Simulation summary

L12 Ni3Sn (Pm-3m), V substituting for Ni, 1 in 24 / r2SCAN+rVV10 / density of states within about 0.4 eV of the Fermi level: 0.648 states/eV per atom / spin polarisation near the Fermi level: -1.92 % / net spin moment of the cell: 3.395 μB / largest spin moment on one atom: 1.554 μB
CoMnGe (P6₃/mmc) / DFT-r2SCAN / density of states within about 0.4 eV of the Fermi level: 0.562 states/eV per atom / spin polarisation near the Fermi level: -12.58 % / largest spin moment on one atom: 3.378 μB [experimental value: ordered moment 2.4 μB (hexagonal Ni2In-type, for Mn, NMR)]
Cu₂LaMg₆ (P4/mmm), cadmium on the magnesium site (site 2 of 3), 1 in every 24 substituted / BLYP / density of states within about 0.4 eV of the Fermi level: 0.542 states/eV per atom
Ta5Nb7 (Cmmm) / DFT-PBEsol / density of states within about 0.4 eV of the Fermi level: 1.357 states/eV per atom
Rh₆WV (P-6m2), neutral vacancy on the rhodium sublattice (site 1 of 2), 24-atom host supercell / rev-vdW-DF2 / density of states within about 0.4 eV of the Fermi level: 0.742 states/eV per atom
Hf4AlGe7 (C2), Zn substituting for Al, 1 in 4 / DFT-HSE06 / density of states within about 0.4 eV of the Fermi level: 0.186 states/eV per atom
YScPd4Sn2 (R-3m), Al substituting for Sn, 1 in 8 / SCAN+rVV10 / density of states within about 0.4 eV of the Fermi level: 0.456 states/eV per atom
ZnCuRh₂Sc₄ (R-3m), neutral vacancy on the scandium sublattice (8-fold site), 32-atom host supercell / DFT-PBEsol / density of states within about 0.4 eV of the Fermi level: 0.672 states/eV per atom